{"formula": "La2CoIn5Ga5", "sg": "I-4m2", "case": "-1% biaxial strain in the (100) plane", "xc": "DFT-r2SCAN", "volume per atom [Å³ per atom]": 22.7}
{"formula": "sodium nickel dioxide", "sg": "No. 194", "measured": "NaNiO2 (monoclinic Jahn-Teller distorted layered structure, C2/m): ordered moment 1 μB (powder, for Ni, neutron diffraction)", "xc": "DFT-PBEsol", "DOS within ~0.2 eV of E_F [states/eV per atom]": 0.591, "spin polarisation in the vicinity of the Fermi level [%]": 75.87, "largest atomic spin magnetic moment [Bohr magnetons]": 0.670}